First-principles data

## Mn₃Pd₅ [P2/m, #10]
BEEF-vdW results
remark: doubtful: it includes the strain energy of another functional's geometry
formation energy: -0.26 eV per atom

## Bi2Te3-type In2Te3 [R-3m], at 1 GPa
DFT (r2SCAN) results
density of states within about 0.2 eV of the Fermi level: 0.217 states/eV per atom

## CO₂ [P4₂/mnm, #136]
MACE-MPA-0+D3(BJ) (machine-learned potential) results
remark: doubtful: it relaxed to a cell whose proportions differ from the given one's by over 8%; without LO-TO splitting
highest zone-center phonon: 2330 cm⁻¹
lab value: CO2 (alpha-CO2 (cubic), Pa-3): highest zone-centre phonon 2344 cm⁻¹ (film, 65 K, infrared transmission spectroscopy)

## B2 MnV
DFT (PBEsol) results
volume: 11.4 Å³ per atom
lab value: volume 12.19 Å³/atom (diffraction)

## Ruddlesden-Popper Ba2ZrO4 [I4/mmm], +1.5% shear strain between [001] and [100]
GLLB-SC results
remark: doubtful
hole mass (harmonic mean over directions): 1.705 m_e

## Sn₂SiC [R3m, #160]
DFT (PBEsol) results
volume: 19.3 Å³ per atom

## Cs₂SeO₃ [P321, #150]
HSEsol results
calculated band gap: 5.41 eV

## Sc₄Ir₃ [R-3m, #166], +1% uniaxial strain along [11-20]
vdW-DF2 results
density of states within about 0.2 eV of the Fermi level: 0.559 states/eV per atom

## Ca₂AlGaN₂ [I-4m2, #119]
DFT (r2SCAN) results
remark: doubtful
density of states within about 0.4 eV of the Fermi level: 0.160 states/eV per atom

## Cr₃Pd₄ [I4/mmm, #139]
r2SCAN-L results
volume: 13.6 Å³ per atom

## Cd₆S₂Se₃Te [Pm, #6], +1.6% uniaxial strain along [001]
HSE06@PBE results
calculated band gap: 1.01 eV

## ordered In₀.₄Al₀.₆N [C2/m, #12]
evGW@r2SCAN results
calculated band gap: 3.33 eV

## CoIrSi [P6₃/mmc, #194]
revTPSS results
density of states within about 0.2 eV of the Fermi level: 0.649 states/eV per atom

## BeGa₂Te₄ [I-4, #82], +2% biaxial strain in the (001) plane
hybrid DFT (HSE06) results
calculated smallest direct gap: 1.798 eV
energy relative to the unstrained cell: 4.479 meV/atom
mean in-plane stress, positive in tension: 1.247 GPa

## Hf2ZrPd4Ge2Si2 [Immm]
BEEF-vdW results
formation energy: -0.74 eV per atom

## CuIn₃Bi₃ [Fmm2, #42]
DFT (PBEsol) results
lattice constant a: 4.473 Å
lattice constant b: 4.858 Å
lattice constant c: 32.78 Å
density: 9.652 g/cm³
mean distance to the nearest neighbour: 3.072 Å

## HfZr₂S₅Te [P1, #1], +1% biaxial strain in the (001) plane
optPBE-vdW results
remark: doubtful
electron effective mass: 0.67 electron masses

## C₁₂H₁₄Cl₂N₂O₈ [P-1, #2]
rVV10 results
remark: doubtful
electron effective mass: 2.42 electron masses

## Xe [P63/mmc], at 6 GPa
DD-RSH-CAM results
calculated smallest direct gap: 9.429 eV
lab value: Xe (Fm-3m) at ambient pressure: band gap 9.3 eV (exciton series limit in absorption and reflection)

## Si5C3 [P-4m2], at 6 GPa
TPSS results
volume: 11.4 Å³ per atom

## C₈H₄N₂ [P2₁/c, #14], at 1.5 GPa
rVV10 results
volume: 10.0 Å³ per atom
lab value: C8H4N2 (P21/c) at ambient pressure: volume 11.77 Å³/atom (293 K, diffraction)

## RuGe [C2/m, #12]
DFT (PBEsol) results
lattice constant a: 11.64 Å
lattice constant b: 3.841 Å
lattice constant c: 5.543 Å
density: 9.593 g/cm³
mean distance to the nearest neighbour: 2.501 Å
β of the conventional cell: 103.9 °

## In₂Ga₂PSb₃ [P3m1, #156], at 2 GPa
DFT (r2SCAN) results
change in volume: -3.608 %

## C₆H₅BrN₂ [P-1, #2], at 2 GPa
rVV10 results
remark: doubtful
hole mass (harmonic mean over directions): 2.735 m_e

## CoPt2Pd [P4/mmm], spins parallel
PBEsol+SOC results
magnetic moment: 0.67 μB per atom

## SrMg₂Hg₆ [Immm, #71], +2.4% biaxial strain in the (001) plane
DFT (r2SCAN) results
longest distance from Hg to its first shell of neighbours: 3.966 Å
strain normal to the (001) plane: -1.903 %

## AgLi₂PSe₄ [I-42m, #121]
WC results
formation energy: -0.51 eV per atom

## C7H6BrN3O4S2 [P1]
r2SCAN+D3(BJ) results
density: 2.163 g/cm³
mean distance to the nearest neighbour: 1.258 Å
lattice constant a: 4.840 Å
lattice constant b: 6.422 Å
lattice constant c: 8.903 Å
mean distance from the Br site to its first shell of neighbours: 1.888 Å

## IrMo₄Al₅ [P4/mmm, #123]
hybrid DFT (HSE06) results
lowest optical phonon at the zone centre (negative if imaginary): 34.06 cm⁻¹

## L12 Pt₃Sn [Pm-3m, #221], -2% uniaxial strain along [111]
vdW-DF-cx results
density of states within about 0.2 eV of the Fermi level: 0.311 states/eV per atom
mean Fermi velocity: 2.980 10⁵ m/s
energy relative to the unstrained cell: 4.282 meV/atom
uniaxial stress, positive in tension: -4.466 GPa

## La₂NiZrO₆ [R-3, #148]
DFT (PBEsol) results
remark: not the ground state
volume: 12.7 Å³ per atom

## HfZrIr2Co2In2 [P-4m2], -0.8% biaxial strain in the (001) plane
v2-sregTM results
density of states within about 0.2 eV of the Fermi level: 0.314 states/eV per atom
spin polarisation near the Fermi level: 88.00 %
largest spin moment on one atom: 1.171 μB